Simulation summary

ScPt2Ga (P6_3/mmc, #194) was studied in r2SCAN+SOC, where its ΔHf equals -1.09 eV per atom. Within DFT-r2SCAN, ScGaN2 (P2/m, #10) ((100) biaxial strain, ε = -1.2%) is found to have a min. optical phonon freq. at Γ (imag. as negative) of 96.40 cm^-1. Within DFT (LDA), Sb4Se3 (R-3m, #166) (uniaxial strain ε = +2% along [1-100]) is found to have an energy difference ΔE with respect to the unstrained lattice of 2.025 meV/atom and a uniaxial tensile stress (negative in compression) of 1.224 GPa. Within DFT-HSE06, Au2In2B (Immm) is found to have a density of electronic states g(E) within roughly 0.2 eV on either side of the Fermi level of 0.273 states/eV per atom. AlInS2 (R-3m) was studied in DFT-PBEsol, where its ΔHf equals -0.79 eV per atom. L12 Ag3In (strained +1.12% in shear between [001] and [110]) was studied in PET-MAD-S 1.6 (machine-learned potential), where its min. optical phonon freq. at Γ (imag. as negative) equals 91.97 cm^-1. K2NbRuO6 (P4/mmm, #123) was studied in DFT-r2SCAN, where its net magnetization equals 0.28 μB per atom. Mg2In2Br5Cl (I4/mmm, #139) was studied in GAM, where its me* equals 0.32 m0. In experiments on unstrained ScVO4 (I41/a), the highest zone-centre phonon is 826.1 cm⁻¹ (powder, Raman). ScVO4 (P2/c, #13) (uniaxial strain ε = -0.8% along [010]) was studied in DFT-r2SCAN (remark: without LO-TO splitting), where its highest phonon wavenumber at q = 0 (without LO–TO splitting) equals 866 cm^-1. GaAl4Sb5 (I-4m2) was studied in DFT-r2SCAN, where its direction-averaged hole mass mh (harmonic mean) equals 0.214 m0, its GH equals 32.97 GPa, its Hill Young's modulus EH equals 82.58 GPa, its c11 equals 105.8 GPa and its c12 equals 21.22 GPa. CoPt7 (I4/mmm) was studied in DFT-HSE06, where its ΔHf equals -0.23 eV per atom. ZrPtAg (I4mm, #107) was studied in DFT-PBEsol, where its ρ_calc equals 12.37 g/cm³, its average nearest-neighbour interatomic distance equals 2.791 Å, its cell length a equals 3.493 Å, its unit cell dimension c equals 8.668 Å and its mean Zr-site bond distance (CN = 14) equals 3.044 Å. Within DFT-PBEsol, CrSnO2 (P6_3/mmc, #194) ((11-20) biaxial strain, ε = +0.75%) is found to have a V/N of 13.2 Å³ per atom. MgPb2Sn2Se5 (R3m, #160) was studied in PET-OMat-S (machine-learned potential), where its V/N equals 27.3 Å³ per atom. SrInGaSnO6 (R3, #146) (cell parameters taken from SrAlInSnO6) was studied in SOGGA, where its mean electronic dielectric constant ε∞ equals 4.443, its long-wavelength index of refraction (isotropic average) equals 2.108 and its birefringence Δn (ne − no) equals -0.025. Ba2CaNbO6 (C2/m, #12) (uniaxial strain ε = -3% along [100]) was studied in MS-PBEl, where its density of electronic states g(E) within roughly 0.2 eV on either side of the Fermi level equals 0.915 states/eV per atom. Y2Sc2Si2N (I4/mmm) was studied in DFT-HSE06, where its V/N equals 19.6 Å³ per atom. SrMgAsCl (R3m, #160) was studied in DFT-r2SCAN, where its V/N equals 28.2 Å³ per atom. ScAlN2 (P4/nmm, #129) was studied in DFT-r2SCAN, where its V/N equals 10.0 Å³ per atom. Within DFT (LDA), In5Al3As4Sb4 (R3m, #160) (remark: doubtful: it includes the strain energy of another functional's geometry) is found to have a ΔHf of -0.18 eV per atom. Within PET-OMat-S (machine-learned potential), D0a NbNi3 ((010) biaxial strain, ε = +1.6%) is found to have an energy difference ΔE with respect to the unstrained lattice of 7.168 meV/atom and a mean in-plane stress σ∥ (positive = tensile) of 5.754 GPa. Mg2SnS3 (P-3m1, #164) was studied in DFT-PBEsol, where its calculated lowest direct bandgap equals 1.352 eV. AuAl (P-6m2, #187) was studied in DFT-HSE06 (remark: without LO-TO splitting), where its highest phonon wavenumber at q = 0 (without LO–TO splitting) equals 232 cm^-1. FrTl2NbS4 (I-42m, #121) (uniaxial strain ε = -1.6% along [110]) was studied in DFT-r2SCAN (remark: without LO-TO splitting), where its highest phonon wavenumber at q = 0 (without LO–TO splitting) equals 419 cm^-1.